Simulation summary

When Al1 Co1 Ti2 [R3m] is calculated with MACE-MPA-0 (machine-learned potential) (remark: doubtful: it relaxed to a cell whose proportions differ from the given one's by over 8%), the E_form is -0.07 eV per atom.
We ran hybrid DFT (HSE06) on a (110)-oriented surface of Cd2 O1 Te1 [I-42d] (4.1 Å thick layer) (remark: doubtful: it includes the strain energy of another functional's geometry) and found that its surface energy γ is 0.20 J m-2.
We ran r²SCAN+D3(BJ)+SOC on a (111)-oriented surface of Br6 Fr2 Pd1 [Fm-3m] (12.4 Å thick layer) (remark: doubtful: it includes the strain energy of another functional's geometry) and found that its surface energy γ is 0.15 J m-2.
When a (001)-oriented surface of Ce1 Sb1 Te1 [P4/nmm] (9.0 Å thick layer) is calculated with DFT-PBEsol, the surface energy γ is 0.40 J m-2.
We ran HISS on a (001)-oriented surface of lanthanum orthoantimonate [C2/c] (8.2 Å thick layer) and found that its theoretical energy band gap is 4.65 eV.
We ran DFT (r2SCAN) on Au1 Fe2 Pd3 [P4/mmm] and found that its electronic density of states near the Fermi level (within about 0.2 eV) is 0.676 states/eV per atom, its spin polarization near the Fermi level is -63.25 % and its largest atomic spin magnetic moment is 3.334 μ_B.
When ScNiCu [I4mm] is calculated with DFT (r2SCAN), the electronic density of states near the Fermi level (within about 0.2 eV) is 0.712 states/eV per atom and the avg. Fermi velocity vF is 3.427 10⁵ m/s.
When Y substituting for Sr in SrGd2O4 [Fd-3m] (1 in 4) is calculated with DFT (r2SCAN), the theoretical largest spacing between adjacent energy levels near the Fermi level is 3.643 eV and the theoretical energy gap between occupied and unoccupied states is 0.000 eV.
When a (010)-oriented surface of Al2 Fe1 Li1 O6 [C2/m] (8.4 Å thick layer) is calculated with DFT-PBEsol (remark: not the ground state), the electron affinity χ is 5.76 eV.
We ran DFT (r2SCAN) on a neutral N vacancy defect (VN) in dimolybdenum nitride [Pmmn] (in the nitrogen-rich limit, using a cell of 24 atoms) and found that its E_form is 1.87 eV.
We ran HSE06+D3(BJ) on Hf1 S6 V1 Zr1 [Cm] (remark: doubtful) and found that its theoretical energy band gap is 0.76 eV.
We ran HISS on a (010)-oriented surface of C2 Cs1 K1 [Pnma] (5.9 Å thick layer) and found that its theoretical energy band gap is 3.56 eV.
When Sb substituting for Sn (SbSn) (8-fold site) in Rh5 Sn3 [Cmmm] (1 out of 12) is calculated with hybrid DFT (HSE06), the electronic density of states near the Fermi level (within about 0.4 eV) is 0.335 states/eV per atom.
We ran DFT (r2SCAN) on W substituting for Ta (WTa) in Bi3 O7 Ta1 [C222_1] (1 out of 4) (remark: doubtful: differences from other cells or methods may come from unequal k-meshes, smearings or other settings) and found that its largest atomic spin magnetic moment is 0.413 μ_B.
We ran DFT-PBEsol on Ag1 Co1 H6 K2 [P-3m1] (remark: without LO-TO splitting) and found that its ω_max(Γ) is 1756 cm^-1.
We ran r²SCAN+SOC on a (10-10)-oriented surface of Ag1 Ca4 Pt3 [R-3m] (7.1 Å thick layer) and found that its workfunction is 3.06 eV.
We ran PBEsol+D3(BJ) on a (100)-oriented surface of Bi1 Li1 Sr1 [P4/nmm] (7.2 Å thick layer) and found that its theoretical direct gap Eg,dir is 0.449 eV.
When Co4 Cu2 Ni1 Pd1 [P4/mmm] is calculated with DFT-PBEsol, the net magnetic moment μ is 0.95 μB/atom.
When Ge1 O4 Ra2 [I4/mmm] is calculated with PET-MAD-S 1.6 (machine-learned potential), the Voigt–Reuss–Hill shear modulus is 47.71 GPa, the E_Hill is 119.7 GPa, the elastic stiffness coefficient c11 is 156.5 GPa, the elastic stiffness coefficient c12 is 51.96 GPa, the elastic stiffness coefficient c13 is 48.16 GPa and the elastic stiffness coefficient c33 is 126.4 GPa.
We ran r²SCAN+SOC on a neutral Pd vacancy defect (VPd) (site 4 of 4) in Nb1 Pd9 Ti2 [P4/mmm] (48-atom cell, chemical potentials of the pure elements) (remark: doubtful: it includes the strain energy of another functional's geometry) and found that its E_form is 2.10 eV.
We ran MS-B86bl on a (101)-oriented surface of Ag4 Au5 Ge1 [P4/mmm] (11.4 Å thick layer) and found that its workfunction is 4.50 eV.
Measurements on AgGaS2 (chalcopyrite, I-42d) find a band gap of 2.76 eV. When silver thiogallate [Pmn2_1] is calculated with hybrid DFT (HSE06), the theoretical energy band gap is 0.76 eV.
Measurements on undoped LiO (P63/mmc) find an optical gap of 3.0 eV (powder, 295 K, UV/Vis diffuse reflectance). We ran DFT (r2SCAN) on Zn substituting for Li (ZnLi) (site 1 of 2) in hexagonal lithium peroxide [P6_3/mmc] (1 out of 36) and found that its theoretical largest spacing between adjacent energy levels near the Fermi level is 1.721 eV and its theoretical energy gap between occupied and unoccupied states is 0.157 eV.
We ran DFT (r2SCAN) on CaLa3Pt2 [Pmc21] and found that its V/N is 28.6 Å3/atom.